Simulation summary

According to HSE06 hybrid DFT, Al$_2$NP (Pmc2$_1$, No. 26) has a theoretical band gap E$_g$ of 1.39 eV. According to HSE06 hybrid DFT, Cu3Au-type CdPt$_3$ (-0.8% (001) biaxial strain) has a lowest optical phonon frequency at Γ (imaginary shown as negative) of 114.6 cm^-1. According to PBEsol+SOC, Sr2FeO2F2 (I4/mmm) has a density of electronic states g(E) within roughly 0.2 eV on either side of the Fermi level of 0.330 states/eV per atom, a maximum site-projected spin moment of 2.938 μB and a magnitude of the largest atomic orbital magnetic moment of 0.042 μB. At the HSEsol+SOC level, Ga$_2$NbO$_8$Ta (P2, No. 3) shows a lowest optical phonon frequency at Γ (imaginary shown as negative) of 132.8 cm^-1. According to SCAN+rVV10, Na$_6$OTe$_2$ (P$\bar{3}$m1, No. 164) has a formation energy from the elements of -1.17 eV per atom. At the MACE-MPA-0 (machine-learned potential) level, Al$_2$BaBi$_2$O$_7$ (R32, No. 155) (+1.5% (0001) biaxial strain) shows a lowest optical phonon frequency at Γ (imaginary shown as negative) of -43.87 cm^-1. According to r2SCAN meta-GGA, Ba$_2$LuO$_6$P (Fm$\bar{3}$m, No. 225) (remark: without LO-TO splitting) has a maximum zone-center phonon frequency (no LO-TO splitting) of 758 cm^-1. At the r2SCAN meta-GGA level, rock-salt GaTe (Fm-3m) (+0.75% biaxial strain in the (001) plane) shows a volume per atom of 25.4 Å^3/atom. Measurements on unstrained GaTe (C2/m) find a volume of 29.94 Å³/atom (diffraction). At the MACE-MPA-0 (machine-learned potential) level, Cr$_3$SSe$_5$V (P1, No. 1) shows a formation energy from the elements of -0.60 eV per atom. According to DFT (PBEsol), BaN$_2$Sr$_4$Te$_2$ (C2/m, No. 12) has a lowest optical phonon frequency at Γ (imaginary shown as negative) of 52.23 cm^-1. According to bond-order (force field), TeZn (shear strain of +4.5% between the [110] and [001] directions) has an energy relative to the unstrained structure of 4.526 meV/atom and a shear stress of 1.163 GPa. At the HSE06 hybrid DFT level, F$_6$In$_2$Zr (P$\bar{3}$m1, No. 164) (-1.2% (0001) biaxial strain) shows a theoretical band gap E$_g$ of 3.82 eV. According to r2SCAN+SOC, TaTiW2 (P2/m) has a theoretical band gap E$_g$ of 0.00 eV. According to MS2, SnZr3STe7 (P3m1) (-3.6% biaxial strain in the (0001) plane, other dimensions held) has a density of electronic states g(E) within roughly 0.4 eV on either side of the Fermi level of 0.364 states/eV per atom. According to r2SCAN+rVV10, full-Heusler InNi$_2$Ti has a formation energy from the elements of -0.39 eV per atom. In experiments on it, the formation enthalpy is -114 kJ/mol (298 K, direct reaction calorimetry). At the r2SCAN meta-GGA level, Bi$_2$CsMg$_2$Rb (P4mm, No. 99) shows a volume per atom of 37.6 Å^3/atom. According to DFT (PBEsol), Ge$_3$Se$_2$Te (C2/c, No. 15) has a G$_H$ of 44.52 GPa, a VRH Young's modulus of 107.6 GPa, a Hill-averaged Poisson ratio of 0.208, a longitudinal wave velocity of the polycrystalline aggregate of 4.457 km s⁻¹, a speed of sound (shear waves, polycrystal) of 2.706 km s⁻¹ and a θ$_D$^el of 313.4 K. At the MS0 level, I$_6$LiNaSn$_2$ (R3, No. 146) shows a direction-averaged hole mass m$_h$ (harmonic mean) of 0.348 m_e. At the optB86b-vdW level, BiCaMg (I4/mmm, No. 139) shows a theoretical band gap E$_g$ of 0.00 eV. According to HSE06 hybrid DFT, AgAl$_2$Cu (I$\bar{4}$m2, No. 119) (in the unit cell of AgCuZn$_2$) has a theoretical band gap E$_g$ of 0.00 eV. At the DFT (PBEsol) level, Be$_4$O$_7$Se (F$\bar{4}$3m, No. 216) shows a longitudinal wave velocity of the polycrystalline aggregate of 9.754 km s⁻¹, a speed of sound (shear waves, polycrystal) of 5.714 km s⁻¹ and a θ$_D$^el of 923.5 K. At the DFT (PBEsol) level, Al$_2$Mn (P4/mmm, No. 123) (in the unit cell of MnGa$_2$) shows a net spin moment of 0.36 μ_B/atom. According to DSH, BrLi$_{10}$N$_3$ (P$\bar{6}$m2, No. 187) (+2% (0001) biaxial strain) has a theoretical band gap E$_g$ of 3.07 eV. According to HSE06 hybrid DFT, FrCsPb2F6 (Fm-3m) (-1.6% biaxial strain in the (111) plane) (remark: without LO-TO splitting) has a maximum zone-center phonon frequency (no LO-TO splitting) of 421 cm^-1.